| Compound | Symmetry | Case | Method | Remark | Result | experimental value |
|---|---|---|---|---|---|---|
| Hg2SeTe3Zn2 | Pm | - | r²SCAN | - | lattice constant a 7.639 Å; lattice constant b 4.403 Å; lattice constant c 14.66 Å | - |
| vanadium monoselenide | Cmcm | - | WC | - | largest spin moment on one atom 2.355 μB | - |
| BaCuSi | P-6m2 | (11-20) surface, 8.2 Å film | r²SCAN+SOC | - | surface energy 0.8 J/m² | - |
| Rh4SbSn3 | Pm | neutral Sb vacancy (V_Sb), 32-atom cell, μi = μi(pure element) | PET-OMAD-S (machine-learned potential) | - | formation energy 3.8 eV | - |
| F8SrY2 | P4/mmm | S incorporated on the F sublattice (S_F), sublattice concentration 1/24 | LDA | - | calculated widest gap near the Fermi level 3.855 eV; calculated gap between filled and empty levels 0.451 eV | - |
| Ti2NbPd8 | C2/m | (001) surface, 12.0 Å film | r²SCAN | - | work function 4.0 eV | - |
| TaIrGe | F-43m | - | r²SCAN | - | lattice constant a 5.984 Å | a = 5.966 Å (cubic half-Heusler (LiAlSi-type), powder XRD) |
| NbTi | P4/mmm | (110) facet, 9.7 Å thick | vdW-DF-cx | - | work function 4.7 eV | - |
| MoTe8Ti2Zr | - | neutral Te vacancy (V_Te) (next to 2 Ti and 1 Zr) in a sheet, calculated in a cell of 24 atoms | r²SCAN | not the ground state | height between the outermost atoms 3.627 Å; mean outward shift of the defect site's first shell of neighbours 0.374 Å; largest shift of a host atom 0.407 Å | - |
| AgCu5 | Cmmm | (010) facet, 10.9 Å thick | BEEF-vdW | - | work function 4.7 eV | - |
| I5K2Mn | I4mm | (100) facet, 8.3 Å thick | r²SCAN | - | largest spin moment on one atom 4.119 μB | - |
| CoAgCu2 | R3m | - | EAM (force field) | - | elastic constant C44 28.52 GPa; Poisson's ratio (Hill average) 0.382; longitudinal speed of sound in a polycrystal 4.325 km/s; transverse speed of sound in a polycrystal 1.889 km/s; elastic Debye temperature 268.1 K | - |
| Mo7Ti | R-3m | neutral Mo vacancy (V_Mo) (site 3 of 3), Ti-rich environment, 32 atoms per supercell | PET-OMat-S (machine-learned potential) | - | formation energy 3.4 eV | - |
| RbLiSnCl6 | P312 | (11-20) surface, 13.0 Å film | SevenNet-0 (machine-learned potential) | - | surface energy 0.2 J/m² | - |
| V2Se3 | C2/m | sheet, 1 layer | rVV10 | - | work function 5.1 eV | - |
| PtV8 | - | film, in (101) orientation,, around 11 Å thick, {310} surface in the parent cubic setting, substitutional Ta on the outermost V sites | vdW-DF2 | - | density of states within about 0.2 eV of the Fermi level 1.010 states/eV per atom | - |
| AgCuNaPS4 | I-4 | - | BEEF-vdW | - | bulk modulus 45 GPa | - |
| Ba4In6Sr | P-6m2 | Ga incorporated on the In sublattice (Ga_In) (10-fold site), sublattice concentration 1/18 | r²SCAN+SOC | - | density of states within about 0.4 eV of the Fermi level 0.641 states/eV per atom | - |
| LaPt4Zn6 | P-6m2 | neutral Pt vacancy (V_Pt) (10-fold site), calculated in a cell of 33 atoms | optB88-vdW | - | density of states within about 0.4 eV of the Fermi level 0.373 states/eV per atom | - |
| ordered NbAs0.25P0.75 | Pm | Pb incorporated on the As sublattice (Pb_As) (site 2 of 2), sublattice concentration 1/4 | r²SCAN | - | lattice constant a 6.759 Å; lattice constant b 3.409 Å; lattice constant c 12.05 Å; mean distance from the doped site to its 6 nearest neighbours 2.740 Å; change in volume per atom 1.733 % | - |
| GeLi2PbS3Se | Cm | (010) facet, 9.2 Å thick | HSE03 | - | calculated band gap 2.7 eV | - |
| C3Sc4 | I-43d | Sb incorporated on the C sublattice (Sb_C), sublattice concentration 1/12 | r²SCAN | - | lattice constant a 7.412 Å; mean distance from the doped site to its 4 nearest neighbours 2.650 Å; change in volume per atom 8.857 % | - |
| C2N3V2W3 | P3m1 | B incorporated on the N sublattice (B_N) (next to 6 W), sublattice concentration 1/12 | r²SCAN | - | substitution energy 0.3 eV | - |
| BiLaO3 | P21/c | - | DD-PBE0 | - | calculated widest gap near the Fermi level 3.118 eV; calculated gap between filled and empty levels 3.118 eV | - |
| ordered In0.5Ga0.5S | Cm | 2D slab, layer count 2 | HSE03 | doubtful | electron affinity 3.3 eV | - |
| MgBiS2Br | C2/m | (100) surface, 18.9 Å film | HSE | - | calculated smallest direct gap 2.096 eV | - |
| AsP | - | Si incorporated on the As sublattice (Si_As) in a sheet, sublattice concentration 1/24 | HSE | - | work function 5.1 eV | - |
| Br6CdNa2Sn | R3 | Pb incorporated on the Sn sublattice (Pb_Sn), sublattice concentration 1/4 | r²SCAN | - | lattice constant a 7.334 Å; lattice constant c 19.89 Å; mean distance from the doped site to its 6 nearest neighbours 3.034 Å; change in volume per atom 0.321 % | - |
| Mo5Ta | P-3m1 | (11-20) facet, 8.9 Å thick | r²SCAN | doubtful | density of states within about 0.2 eV of the Fermi level 0.686 states/eV per atom | - |
| CsF6Pt | R-3m | - | r²SCAN+SOC | - | density of states within about 0.2 eV of the Fermi level 0.701 states/eV per atom | - |
| aluminum niobate | C2/c | - | GGA-PBEsol | - | transverse speed of sound in a polycrystal 4.265 km/s; elastic Debye temperature 673.5 K | - |
| AlBiO3 | Pcca | (001) facet, 9.8 Å thick | SOGGA | - | ionization energy 5.2 eV | - |